Calculated properties

With PBE, we obtain for SnGeSi2O8 in P1 (+1% biaxial (001) strain at constant perpendicular cell length) a mean nearest-neighbor separation of 1.691 Å, a minimum first-shell coordination distance d_min of Sn of 1.954 Å and a longest Sn–neighbour distance in the first coordination sphere of 1.975 Å. With PBEsol, we obtain for AgS3 in Im-3m a computed bandgap of 0.0 eV. With MACE-MPA-0 (machine-learned potential), we obtain for Pr2CuS4 in I4/mmm (3 GPa) an atomic volume of 21 Å³/atom. Calculations on MgCd2Co3O6 in P3m1 with MACE-MPA-0 (machine-learned potential) yield a compression modulus of 118 GPa. With PET-OMat-S (machine-learned potential), we obtain for Pd3Cu in Cmmm a formation energy of -0.1 eV atom⁻¹. With revPBE, we obtain for Hf2ZrTiO8 in Pm a computed Eg (direct) of 3.096 eV. With rev-vdW-DF2, we obtain for Cu3GeO4 in Cm an atomic volume of 11 Å³/atom. With r²SCAN+rVV10, we obtain for BaSrHf2O6 in P4/mmm (P4/mmm ordered phase, 67% dissimilar pairs) a computed bandgap of 4.2 eV. Calculations on beta-quartz SiO2 with CHGNet 0.3.0 (machine-learned potential) yield an atomic volume of 14 Å³/atom. As measured, SiO2 (P6222) has a volume of 13.23 Å³/atom (diffraction). Calculations on Hf3Al3C5 in P63/mmc (+0.5% (0001) biaxial strain) with PET-MAD-S 1.6 (machine-learned potential) yield an atomic volume of 12 Å³/atom. Calculations on TaWTi2N4 in P3m1 (+0.8% uniaxial strain along [0001]) with PBEsol yield a D(E) averaged from about 0.4 eV below to about 0.4 eV above EF of 0.401 states/eV per atom, a ΔE vs. the undeformed cell of 1.092 meV atom⁻¹ and a uniaxial tensile stress (negative in compression) of 4.894 GPa. Calculations on rock-salt ZnO (+3% (001) biaxial strain) with PBE yield an ε(0) of 105. When unstrained ZnO (P63mc) is measured, the static permittivity is 9 (300 K, bulk). Calculations on MnFePtCo in P4mm with LDA yield a computed bandgap of 0.0 eV. With PBE, we obtain for InN in P-6m2 an atomic volume of 14 Å³/atom. Experimentally, InN (P63mc) has a volume of 15.39 Å³/atom (diffraction). Calculations on La2YAlO6 in C2/m (lattice fixed to that of La2ScAlO6) with PBEsol yield an electron band mass of 0.99 m_e. With LAK, we obtain for orthorhombic LiMnO2 (+1% (010) biaxial strain) a maximum local spin moment of 3.625 Bohr magnetons. Experimentally, unstrained LiMnO2 (Pmmn) has an ordered moment of 3.69 μB (for Mn, 11 K, neutron powder diffraction).